Crystal  Symmetry  Theory  Result  observed
orthorhombic Cu2TiTe3  Pmmn  r²SCANh  calculated Eg^dir 1.16 eV; density 5.64 g cm⁻³; E_hull (compound itself excluded from the hull) 29 meV per atom  -
KYMg4S6  R-3m  HSE06  calculated Eg^dir 4.05 eV; density 2.42 g cm⁻³; E_hull (compound itself excluded from the hull) 33 meV per atom  -
monoclinic Pd2P3S  C2/c  HSE06  calculated Eg^dir 1.51 eV  -
MgCr2O4  Fd-3m  HSE06  calculated Eg^dir 4.76 eV  MgCr2O4 (Fd-3m): band gap 2.98 eV (nanostructure)
rhombohedral BaInTiNbO6  R3m  HSE06  calculated Eg^dir 1.04 eV; bandgap calculated with spin–orbit coupling (SOC) 0.85 eV  -
tetragonal Be4SiO3N2  I-4m2  HSE06  calculated Eg^dir 6.05 eV; density 3.14 g cm⁻³; E_hull (compound itself excluded from the hull) 34 meV per atom  -
CsTlAg2Mn6Te8  Pmc21  HSE06  calculated Eg^dir 2.08 eV; bandgap calculated with spin–orbit coupling (SOC) 1.86 eV  -
MgSnN2  Pna21  HSE06  calculated Eg^dir 2.30 eV  MgSnN2 (alloy, Fm-3m): band gap 2.3 eV
monoclinic SbAsO3  P21/c  HSE06  calculated Eg^dir 4.65 eV  -
Y2CF2  P63mc  HSE06  calculated Eg^dir 2.04 eV  -
Li2HgSiSe4  Pmn21  HSE06  calculated Eg^dir 2.45 eV  -
tetragonal MgGa2SiAs4  I-42m  HSE06  calculated Eg^dir 1.55 eV  -
orthorhombic ordered Sn0.5Ge0.5S  Pmc21  HSE06  calculated Eg^dir 1.74 eV  -
orthorhombic BaPbTi2O6  Amm2  r²SCANh  calculated Eg^dir 3.76 eV; bandgap calculated with spin–orbit coupling (SOC) 3.52 eV; density 7.01 g cm⁻³; E_hull (compound itself excluded from the hull) 8 meV per atom  -
WO2  P63/mmc  HSE06  calculated Eg^dir 2.35 eV; bandgap calculated with spin–orbit coupling (SOC) 1.66 eV  -
orthorhombic PbZnO2  Cmcm  HSE06  calculated Eg^dir 3.50 eV; density 7.54 g cm⁻³; E_hull (compound itself excluded from the hull) 74 meV per atom  -